Computed values

According to HSE06, Mg2Au2AlGa [P-4m2, tetragonal] has a near-Fermi-level density of states (DOS, window half-width ≈ 0.4 eV) of 0.334 states/eV per atom, a largest normal-mode wavenumber at the simulation cell's Brillouin-zone center of 279.3 cm-1 and a formation energy referenced to the F-43m phases of MgAuGa and MgAuAl of -1.656 meV/atom.
At the rev-vdW-DF2 level, Ti6CuPd [Pm-3, cubic] shows a near-Fermi-level density of states (DOS, window half-width ≈ 0.2 eV) of 1.353 states/eV per atom.
According to BEEF-vdW, ReMo2S5Te [Cm] (remark: doubtful: the cell and its end members may not have kept one structure) has a formation energy referenced to the Cm phases of Mo3S5Te and Re3S5Te of 10.81 meV/atom.
Measurements on HfO2 (monoclinic, P21/c) at ambient pressure find a smallest direct gap of 5.61 eV (powder, 300 K, diffuse reflectance). According to GLLB-SC, HfO2 [Pca2_1, orthorhombic] (at 2.5 GPa) has a computed minimum vertical band gap of 7.788 eV.
At the PBEsol level, RuCu5 [Cmmm, orthorhombic] shows a heat of formation of 0.20 eV/atom.
According to PBEsol, ordered Sc0.2Al0.8N [I4/m, tetragonal] has an incompressibility of 246 GPa.
At the rVV10 level, Y6BiO12 [R-3, rhombohedral] (-2.4% uniaxial strain along [0001]) shows a near-Fermi-level density of states (DOS, window half-width ≈ 0.4 eV) of 0.577 states/eV per atom.
According to PBEsol, ScInF6 [Fm-3m, cubic] has a heat of formation of -3.23 eV/atom.
According to r2SCAN, NaGeN [P63mc] has a volume of 14.1 Å3/atom.
According to N12, TaNb2Mo2Rh [I4mm, tetragonal] (at 4 GPa) has a near-Fermi-level density of states (DOS, window half-width ≈ 0.4 eV) of 0.707 states/eV per atom.
At the r2SCAN level, PtAg3 [P4/mmm, tetragonal] shows a ρλ perpendicular to the c-axis of 8.427 10⁻¹⁶ Ω m² and a ρ × λ parallel to the c axis of 13.61 10⁻¹⁶ Ω m².
At the PET-OMat-S (machine-learned potential) level, In3Al2P2Sb3 [R3m] (+1.5% uniaxial strain along [1-100]) shows a lowest ω_opt(Γ) (< 0 if imaginary) of 25.47 cm-1.
According to HSE03, Ta4Re [R-3m, rhombohedral] has a volume of 17.2 Å3/atom.
At the AM05 level, Mg2TiGa [P4/mmm, tetragonal] shows a heat of formation of -0.14 eV/atom.
According to r2SCAN, SnGeO4 [I-4m2] (-1.6% biaxial strain in the (001) plane) has an energy difference ΔE with respect to the unstrained lattice of 5.623 meV/atom and an avg. in-plane stress (+ = tension) of -4.495 GPa.
At the HISS level, Nb2Ru [I4/mcm, tetragonal] (on the lattice of Nb2Fe) (remark: without LO-TO splitting) shows a highest-frequency Γ mode without LO–TO splitting of 317 cm-1.
At the LAK level, Pb3GeSn2 [P3m1, trigonal] shows a near-Fermi-level density of states (DOS, window half-width ≈ 0.2 eV) of 0.206 states/eV per atom.
According to r2SCAN, Li2CdSiSe2STe [Cm, monoclinic] has an average high-frequency dielectric constant of 5.410 and a mean long-wavelength refractive index of 2.326.
According to r2SCAN+D3(BJ), CdIn2SnO6 [R3, rhombohedral] has a lowest ω_opt(Γ) (< 0 if imaginary) of 107.7 cm-1, an average high-frequency dielectric constant of 4.411 and a mean long-wavelength refractive index of 2.100.
According to HSE06, ZnIn2O2Se2 [C2, monoclinic] has a computed E_gap of 0.63 eV.
At the HSE06+D3(BJ) level, TiPt2S2Se4 [Cm, monoclinic] shows a computed E_gap of 0.95 eV.
At the EAM (force field) level, TaNi5 [F-43m, cubic] (+2.4% uniaxial strain along [111], other dimensions held) (remark: without LO-TO splitting) shows a highest-frequency Γ mode without LO–TO splitting of 447 cm-1.
According to HSE06+D3(BJ), AuGaSe2 [P1, triclinic] (on the lattice of AuGaTe2) has a computed minimum vertical band gap of 2.033 eV.
According to PET-OMat-S (machine-learned potential), YAlF6 [Fm-3m, cubic] (-3% biaxial strain in the (001) plane) has a volume of 15.2 Å3/atom.
According to r2SCAN, ordered ScMg0.5Zn0.5 [P4/mmm, tetragonal] has a volume of 20.9 Å3/atom.
According to MACE-MPA-0 (machine-learned potential), CdZn4S3Te2 [R3m] (remark: without LO-TO splitting) has a highest-frequency Γ mode without LO–TO splitting of 286 cm-1.
According to PBEsol, MgHgZn2Te4 [P3m1, trigonal] (-3% biaxial strain in the (0001) plane) has a lowest ω_opt(Γ) (< 0 if imaginary) of 22.18 cm-1.
According to r2SCAN, Ag2HgSiSe3Te [Cm, monoclinic] has a volume of 27.1 Å3/atom.
At the PET-OMat-S (machine-learned potential) level, Si5Ge [P3m1] shows a largest normal-mode wavenumber at the simulation cell's Brillouin-zone center of 493.7 cm-1.
According to r2SCAN, Lu2Al2GaN5 [R-3m, rhombohedral] (-3.6% uniaxial strain along [1-100], other dimensions held) has a static dielectric constant κ of 33.2.
According to LDA, ordered Hf0.75Zr0.25O2 [P2/m, monoclinic] (remark: doubtful: it includes the strain energy of another functional's geometry) has a heat of formation of -3.81 eV/atom.
According to HSE06, Pt5Au [P4/mmm, tetragonal] has a lowest ω_opt(Γ) (< 0 if imaginary) of 39.09 cm-1.